DFT results

In the lab, KCdF3 (Pnma) shows a volume of 16.13 Å³/atom (diffraction). With DFT-r2SCAN, we obtain for cubic KCdF3 [Pm-3m] an atomic volume of 17 Å³ per atom.
Calculations on RuMgP2 [R3m, No. 160] (keeping the CdRuP2 lattice) with DFT-PBE (remark: doubtful: the average over energy may be far from the value at the Fermi level itself, and can even change the other way) yield a mean density of states in a window of roughly ±0.2 eV centred on EF of 0.902 states/eV per atom.
With DFT-PBEsol, we obtain for Ti2BiNaO6 [R3, No. 146] (-0.8% [0001] uniaxial strain) (remark: without LO-TO splitting) an ω_max(Γ) of 802 cm^-1.
With DFT-PBE, we obtain for HgNi3C [Pm-3m, No. 221] a mean density of states in a window of roughly ±0.2 eV centred on EF of 0.812 states/eV per atom, a Hill shear modulus of 58.88 GPa, a polycrystalline Young's modulus (Hill) of 160.0 GPa, a C11 of 299.2 GPa, a C12 of 134.2 GPa and a C44 of 46.84 GPa.
Calculations on Li2TaNbO6 [C2/m] with DFT-PBE yield a hole effective mass (harmonic mean over directions) of 1.633 m0 and a ΔE vs. C2 order of -0.742 meV per atom.
Calculations on V2Se5 [I4/mmm, No. 139] with WC yield a mean density of states in a window of roughly ±0.2 eV centred on EF of 0.742 states/eV per atom.
With DFT-r2SCAN, we obtain for Zn2SSe [R3m, No. 160] (+2.4% uniaxial deformation along [0001], cell otherwise fixed) a calculated E_gap of 1.9 eV.
With GW (G0W0@PBE), we obtain for TiHfO4 [I-4m2, No. 119] (+1.6% (001) biaxial strain) a calculated minimum direct band gap of 4.261 eV.
Experiment gives unstrained Ni (α) a density of 8.9 g/cm³ (293 K). Experiment gives unstrained Ni (α, hcp, P63/mmc) a = 2.5, c = 4.09 Å. Calculations on hcp Ni [P63/mmc] (-2.4% biaxial strain in the (11-20) plane) with DFT-PBEsol yield a unit-cell parameter a of 2.419 Å, a unit cell dimension c of 3.918 Å, a density of 9.578 g cm⁻³, a mean nearest-neighbour distance of 2.411 Å, a minimum first-shell coordination distance d_min of Ni of 2.411 Å and a first-shell Ni bond distance (max.) of 2.512 Å.
In experiments on BAs (F-43m), the band gap is 1.82 eV (zincblende). With GW (G0W0@LDA), we obtain for cubic BAs [F-43m, No. 216] a calculated E_gap of 1.9 eV.
With DFT-PBEsol, we obtain for Ba3ZrSn2O9 [Pmmm] (on the lattice of Pb3ZrSn2O9) (remark: doubtful) a hole effective mass (harmonic mean over directions) of 1.414 m0.
Calculations on Pd2CaAs2 [I4/mmm, No. 139] with DFT-PBEsol yield an atomic volume of 19 Å³ per atom.
With GW (G0W0@PBE), we obtain for Zr3HfO8 [P-4m2] (+2.25% biaxial strain in the (001) plane) a calculated minimum direct band gap of 5.265 eV.
With r2SCAN+D3(BJ), we obtain for SnGeSe4 [P-3m1, No. 164] (+1% (0001) biaxial strain) a strain along the (0001) plane normal of -0.872 %.
Calculations on TaNbN2 [Fdd2] with DFT-PBE yield a mean density of states in a window of roughly ±0.4 eV centred on EF of 0.183 states/eV per atom.
With r2SCAN+rVV10, we obtain for H2NiO2 [P-3m1] (+1.5% biaxial strain in the (0001) plane) a min. optical phonon freq. at Γ (imag. as negative) of 324.8 cm^-1.